Simulation summary

- Ni$_2$ZnAl (space group No. 164): r²SCAN V/N 12 Å³/atom
- CoZr$_2$S$_3$Cl (space group No. 164): the learned potential PET-OMATPES, at its own relaxed structure and not DFT's relaxed volume (MLIP only) 19.76 Å³/atom, formation energy of the structure optimised solely with a machine-learnt potential -1.428 eV atom⁻¹, MLIP hull distance at the MLIP-optimized geometry 184 meV per atom
- Lu$_2$Zr$_3$Ga$_4$ (space group No. 63): r²SCAN ΔE$_f$ -0.6 eV atom⁻¹
- HoCu₃Fe₄O₁₂ (space group Im-3): r2SCAN+U ΔE$_f$ -1.6 eV atom⁻¹
- CuPt-ordered InAlP2 (space group R3m): HSEsol calculated smallest direct gap 2.47 eV, density 3.75 g/cm^3, energy relative to competing phases 26 meV per atom; vs measured: In0.5Al0.5P (zincblende random alloy, F-43m): smallest direct gap = 2.6 eV (film, low-temperature optical absorption)
- CuV$_2$O$_6$ (space group No. 2): r²SCAN (remark: the magnetic order is undecided) maximum local moment m$_{max}$ 0.65 μ_B, μ$_{0M}$ 0.11 T, energy gain of the FM state over the most stable alternative spin configuration 0.0 meV per magnetic atom; vs measured: ordered moment = 0.72 μB (for Cu, assuming one of two possible magnetic structures, extrapolated to 0 K, by neutron diffraction, on a powder)
- BiAl₄Se₅ (space group P1): HSE06 calculated smallest direct gap 1.75 eV
- CeMgF$_6$ (space group No. 225): PBEsol net magnetic moment μ 0.0 Bohr magnetons per atom
- W$_2$HI$_5$ (space group No. 38): r2SCAN+U+rVV10 V/N 35 Å³/atom
- perovskite RbCuF$_3$ (space group No. 140): r²SCAN energy difference ΔE = E(AFM) − E(FM) with both states in the same structure -61.7 meV per magnetic atom, change in ferromagnetic stabilization energy per 1% increase in volume -0.88 meV per magnetic atom, local moment size ratio m$_{FM}$/m$_{AFM}$ 1.06, relative volume difference between parallel and antiparallel spin alignments (parallel minus antiparallel) -0.43 %
- Cs$_2$PtO$_2$ (space group No. 71): r²SCAN shear modulus of elasticity 26 GPa, modulus of elasticity in tension 69 GPa
- TmIrPt2B (space group P4mm): PBE (remark: 4f levels left out) calculated band gap 0.0 eV
- W$_9$Ir$_9$B$_2$ (space group No. 25): PBE calculated band gap 0.0 eV
- CsLiSO$_3$·2H$_2$O (space group No. 8): r²SCAN ΔE$_f$ -1.5 eV atom⁻¹
- SO$_3$I$_2$Cl (space group No. 2): HSE06+D3 V/N 23 Å³/atom
- Ba3Co(CN)3 (space group P63/m): HSE06 calculated smallest direct gap 1.75 eV